Simulation summary

Formula, Space group, System, Method, Remark, Result, measured
Nb2Mn3Al, P63/mmc, "(10-10) surface, 8.3 Å film", HSE06, -, computed Eg 0.0 eV, -
W3Se4STe, P1, -, rev-vdW-DF2, -, ΔHf -0.5 eV atom⁻¹, -
MgTi2C (11-20), R-3m, d_slab = 7.7 Å, AM05, -, WF 2.8 eV, -
MnCoPt2Ni2 (001), P2/m, d_slab = 6.3 Å, r²SCAN, -, density of states N(E) averaged over approximately EF ± 0.2 eV 0.533 states/eV per atom; spin polarization near EF -42.61 %; maximum atom-resolved spin moment 3.835 Bohr magnetons, -
wolframite-type FeVO4, P2/c, "(001) surface, 9.5 Å film", PBEsol+U, not the ground state, magnetization M 0.8 μ_B/atom, -
In5Cl3I2, C2/m, -, r²SCAN, -, computed minimum vertical band gap 1.506 eV, -
TiBiAl2O6, R3, "point defect Li(i)⁰, supercell size: 40 atoms, reference: pure elements", BEEF-vdW, doubtful: it includes the strain energy of another functional's geometry, E_form 0.7 eV, -
barium carbide (010), C2/c, d_slab = 9.4 Å, r²SCAN+rVV10+SOC, -, surface energy γ 0.8 J m⁻², -
YCu2O4, C2/c, "point defect As(O), 1 out of 16", r²SCAN, -, lattice constant a 8.108 Å; unit cell dimension b 9.699 Å; cell parameter along the c axis 5.822 Å; average bond length at the dopant site (2 nearest neighbors) 2.008 Å; relative change in mean atomic volume 6.995 %, -
CrIrGa2, Fm-3m, -, PBEsol+SOC, -, magnetization M 0.7 μ_B/atom, -
SrMg2Pd, Cmcm, "point defect Ba(Sr), 1 out of 8", r²SCAN+SOC, doubtful: it includes the strain energy of another functional's geometry, energy of substitution 0.1 eV, -
TiPtAuCu (100), I-4m2, d_slab = 5.8 Å, r²SCAN+SOC, doubtful: it includes the strain energy of another functional's geometry, surface energy γ 2.0 J m⁻², -
Cu2ZnGeS2Se2, Pmn21, -, vdW-DF3-opt1, doubtful: it includes the strain energy of another functional's geometry, ΔHf -0.4 eV atom⁻¹, -
Co2FeIn, Immm, -, HSE06, -, V/N 14 Å3/atom, Co2FeIn (Fm-3m): volume 11.67 Å³/atom (diffraction)
Nb2MoCrN4, Pm, -, PBEsol, -, density of states N(E) averaged over approximately EF ± 0.4 eV 0.370 states/eV per atom; maximum atom-resolved spin moment 1.723 Bohr magnetons, -
ZrFeOs2B2, Cmmm, -, HSE06, -, computed Eg 0.0 eV, -